Simulation summary

half-Heusler GdNiSb | r²SCAN | energy of formation: -0.95 eV per atom
trigonal ordered AuI0.5Cl1.5 (space group P3112, trigonal) | r²SCAN | energy of formation: -0.30 eV per atom
tetragonal ordered K0.5Na0.5InTe2 (space group I422, tetragonal) | r²SCAN | energy of formation: -0.81 eV per atom
trigonal CsFeTiO4 (space group P321, trigonal) | r2SCAN+U | energy of formation: -2.43 eV per atom
NiHfTa2O8 (space group P2) | GGA-PBE | energy of formation: -2.60 eV per atom
trigonal Li2MgCr2O8 (space group P-3, trigonal) | r²SCAN | energy of formation: -2.19 eV per atom
hexagonal RbBi2 (space group P63/mmc, hexagonal) | GGA-PBE | energy of formation: -0.28 eV per atom
LaMoSiH (space group P4/nmm) | r²SCAN | energy of formation: -0.60 eV per atom
tetragonal Mn5FeIr3Pt (space group I41md, tetragonal) | r²SCAN | energy of formation: -0.40 eV per atom
trigonal Ge2Sb2Te4Se (space group P-3m1, trigonal) | r2SCAN+D4 | energy of formation: -0.13 eV per atom
cubic trilithium hexafluoroaluminate (space group Fm-3m, cubic) | PBE0 | energy of formation: -3.20 eV per atom [experiment: Li3AlF6 (rhomb): formation enthalpy -3376.5 kJ/mol (298 K)]
hexagonal lithium sulphide (space group P-62m, hexagonal) | HSE | energy of formation: -1.39 eV per atom [experiment: Li2S (Fm-3m): formation enthalpy -1.525 eV/atom (298 K)]
monoclinic Tl3SbTeSe2 (space group P21, monoclinic) | r2SCAN+rVV10 | energy of formation: -0.37 eV per atom
YbIr3B2 (space group P6/mmm) | GGA-PBE | energy of formation: -0.59 eV per atom
tetragonal Na2HgMoF4 (space group I4/mmm, tetragonal) | HSE | energy of formation: -2.10 eV per atom
Ag2SnTe2 (space group R-3m) | HSEsol | energy of formation: -0.16 eV per atom